triclinic Hf₄SO₇ [P1, #1] by SevenNet-l3i5 (machine-learned potential) (remark: without LO-TO splitting) -> highest optical phonon frequency at Γ 687 cm⁻¹
tetragonal MgCu₂PbTe₄ [I-4, #82] by PET-MAD-S 1.6 (machine-learned potential) -> GH 12.47 GPa, E_Hill 34.05 GPa, c11 53.24 GPa, c12 37.11 GPa, c13 37.18 GPa, c33 50.53 GPa
tetragonal CoCuAl₂ [P4/mmm, #123] by PET-OMat-S (machine-learned potential) -> c44 111.2 GPa, Voigt-Reuss-Hill Poisson ratio ν_VRH 0.295, isotropic aggregate VP 6.233 km/s, shear sound speed (polycrystalline) 3.358 km/s, Debye temperature from elastic constants 481.6 K
cubic CsRbZrI₆ [F-43m, #216] by HSE03 -> computed minimum vertical band gap 2.380 eV
monoclinic ordered Si₀.₅Ge₀.₅ [P2₁/m, #11], +1% isotropic strain within the (001) plane by DFT (r2SCAN) -> hole effective mass (harmonic mean over directions) 0.153 mₑ, ΔE vs. the undeformed cell 2.608 meV/atom, average in-plane normal stress (+ tensile, − compressive) 1.929 GPa
tetragonal TaNi [P4/nmm, #129], external pressure of 7.5 GPa by DFT-LDA -> N(E) within ~0.2 eV of EF 0.551 states/eV per atom, mean magnitude of the group velocity on the Fermi surface 4.507 10⁵ m/s
hexagonal cadmium monosulfide [P6₃mc, #186] by PET-MAD-S 1.6+D3(BJ) (machine-learned potential) -> mean atomic volume 25.0 A^3/atom [experimental value: CdS (F-43m): volume = 24.81 Å³/atom (diffraction)]
hexagonal titanium monosulphide [P-6m2, #187] by MACE-MPA-0 (machine-learned potential) -> energy relative to the R-3m phase -64.58 meV/atom
tetragonal Li₄PH [I4₁/a, #88] by r²SCAN+D4 -> lowest q = 0 optical phonon frequency ν_opt (minus sign if imaginary) 114.3 cm⁻¹, average electronic part of the relative permittivity 5.585, long-wavelength index of refraction (isotropic average) 2.363
1T-SnSSe by PET-MAD-S 1.6+D3(BJ) (machine-learned potential) -> mean atomic volume 24.4 A^3/atom
rhombohedral SrAg₂ZrSn₂ [R3m, #160], +1.6% isotropic strain within the (0001) plane by DFT (PBEsol) -> lattice parameter a 4.706 Å, lattice parameter c 23.68 Å, D_calc 6.933 g/cm^3, average nearest-neighbour interatomic distance 2.797 Å, shortest Sr–neighbor distance in the first coordination shell 2.983 Å, longest Sr bond length in the first coordination shell 3.463 Å
In5As3Sb2 [Imm2] by DFT (PBE) -> E_form -0.18 eV/atom
hexagonal BaFe₂Se₄ [P6₃22, #182] by DFT (PBE) -> net magnetic moment μ 0.00 Bohr magnetons per atom
YCrO4 [I41/a], +2% biaxial strain in the (001) plane by DFT (PBE) -> strain perpendicular to the (001) plane -1.874 %
PtPdNi2Si2Ge2 [Pm] by PET-OMat-S (machine-learned potential) -> E_form -0.43 eV/atom
orthorhombic MgBe₄SSe₄ [Imm2, #44] by PET-MAD-S 1.6 (machine-learned potential) -> lowest q = 0 optical phonon frequency ν_opt (minus sign if imaginary) 73.19 cm⁻¹
cubic ordered Si₀.₆₂₅Ge₀.₃₇₅ [P-43m, #215], under biaxial strain of -3% in the (110) plane, other dimensions fixed by B3LYP -> computed minimum vertical band gap 1.303 eV
tetragonal Cd₃Cu₃P₄ [P-42m, #111] by DFT (r2SCAN) -> N(E) within ~0.2 eV of EF 0.509 states/eV per atom
tetragonal Li₂MnCoAs₂ [P-4m2, #115], uniaxially strained by -0.8% along [100] by MACE-MPA-0 (machine-learned potential) -> ΔE vs. the undeformed cell 0.274 meV/atom, stress along the uniaxial loading direction (positive for tension) -0.731 GPa
cubic Sc₂MnSe₄ [Fd-3m, #227], uniaxially strained by -1.5% along [001] by DFT (r2SCAN) -> max. atomic spin moment ms 4.338 μB [experimental value: unstrained Sc2MnSe4 (Fd-3m): ordered moment = 3.57 μB (for Mn, 1.25 K, neutron powder diffraction)]
orthorhombic ZrW₃Si₈ [Amm2, #38] by DFT (PBE) -> N(E) within ~0.4 eV of EF 0.444 states/eV per atom
fcc gold by revTPSS -> c44 45.37 GPa [experimental value: C44 = 43.6 GPa (single crystal, 298 K)]
monoclinic indium digermanate, external pressure of 12 GPa by HSE06@PBE -> computed minimum vertical band gap 4.029 eV [experimental value: In2Ge2O7 (C2/m) at ambient pressure: band gap = 4.43 eV]
BiSb3Se2Te4 [Cm] by PET-MAD-S 1.6 (machine-learned potential) -> mean atomic volume 33.1 A^3/atom